RPBE predicts that V2C (Pbcn) has a longitudinal velocity of sound of 8.26 km s⁻¹, a speed of sound (shear) of 4.52 km s⁻¹ and a Debye temp. of 672 K. Experimentally, VC0.5 (alloy, orthorhombic, Pbcn) has a Debye temperature of 490 K (calorimetric).
DFT (r2SCAN) predicts that Cs2MgSn3Se8 (P212121) has an average volume per atom of 35.2 Å^3/atom. When it is measured, the volume is 33.29 Å³/atom (293 K, diffraction).
TASK gives chalcopyrite copper indium telluride (cell and ions relaxed in r2SCAN+rVV10) a calculated band-gap energy of 0.87 eV. In the lab, CuInTe2 (I-42d) shows a band gap of 0.98 eV.
vdW-DF-cx gives copper iron sulfide (I-42d) (remark: in its own antiferromagnetic order) a net magnetic moment μ of 0.00 μ_B/atom.
AM05, Reuss's bound, as under hydrostatic pressure predicts that spherocobaltite (cobalt carbonate) has a bulk modulus of 125 GPa. In experiments on it, the bulk modulus is 125 GPa (calcite structure, powder, 300 K, high-pressure energy-dispersive XRD).
optB88-vdW predicts that Li3Al2 (R-3m) has an E_f of -0.24 eV atom⁻¹.
vdW-DF3-opt2 gives OsAl2 (I4/mmm) an average volume per atom of 13.9 Å^3/atom.
B3LYP predicts that galenobismutite (PbBi2S4) (remark: it relaxed far from the starting structure) has a bulk modulus of 23 GPa. Experiment gives PbBi2S4 (Pnma) a bulk modulus of 51 GPa (galenobismutite, single crystal, third-order Birch-Murnaghan fit to 20.9 GPa, X-ray diffraction under pressure).
HSE06+D3 gives beryllonite (sodium beryllium phosphate) a calculated band-gap energy of 7.87 eV.
vdW-DF2 gives half-Heusler ZrCoSb (F-43m) an E_f of -0.59 eV atom⁻¹.
vdW-DF2 predicts that RbPb2Br5 (I4/mcm) has an average volume per atom of 35.7 Å^3/atom. In the lab, it shows a volume of 32.05 Å³/atom (diffraction).
OFR2 gives FeB-type HfSi (Pnma) an average volume per atom of 16.8 Å^3/atom. In the lab, it shows a volume of 16.97 Å³/atom (diffraction).